r2SCAN meta-GGA gives MnHg8O (space group C2/m) a formation enthalpy of -0.4 eV atom⁻¹.
HSE06 hybrid DFT gives Na3HfF7 (space group Fmm2) a theoretical minimum direct energy gap of 8.56 eV, a density of 4.12 g/cc and an E_hull (compound itself excluded from the hull) of 15 meV/atom.
Experiment gives Cr3B2 (phase not stated) a density of 6.13 g/cm³ (pycnometry). DFT (PBE) predicts that Cr3B2 (space group P4/mbm) has a density of 6.60 g/cc, an E_coh of 5.41 eV atom⁻¹ and a D(EF) of 0.79 per eV per atom.
r2SCAN+rVV10 gives ZnMn3Te4 (space group I-42m) a maximum local moment m_max of 4.34 Bohr magnetons, a saturation magnetization of 0.00 T and a ferromagnetic stabilization energy relative to the lowest competing magnetic order of -85 meV per magnetic atom.
r2SCAN+rVV10 gives YPaBr8 (space group Cm) a formation enthalpy of -1.8 eV atom⁻¹.
r2SCAN meta-GGA predicts that KCr3O8 (space group C2/m) has a density of 3.03 g/cc, an E_hull (compound itself excluded from the hull) of -37 meV/atom and an E_coh of 4.90 eV atom⁻¹.
r2SCAN+rVV10 gives ScSeCl (space group Pmmn) a theoretical band gap of 1.7 eV.
r2SCAN+U predicts that CoVO3 (space group P-1) has a theoretical band gap of 1.2 eV.
r2SCAN meta-GGA gives CaZrCoSi (space group P4/nmm) a density of 4.11 g/cc, an E_hull (compound itself excluded from the hull) of 109 meV/atom, an E_coh of 4.79 eV atom⁻¹ and a D(EF) of 0.39 per eV per atom.
DFT (PBE) gives FeCo3NiAl3 (space group R-3m) a formation enthalpy of -0.5 eV atom⁻¹.
When CsSnCl3 (Pm-3m) is measured, the optical gap is 2.83 eV (at room temperature, by diffuse reflectance, on a powder). GW (G0W0@HSE06) gives cubic perovskite cesium tin chloride a theoretical band gap of 2.0 eV.
HSE06 hybrid DFT gives NaMnCrTe2 (space group I-4m2) a theoretical band gap of 1.1 eV.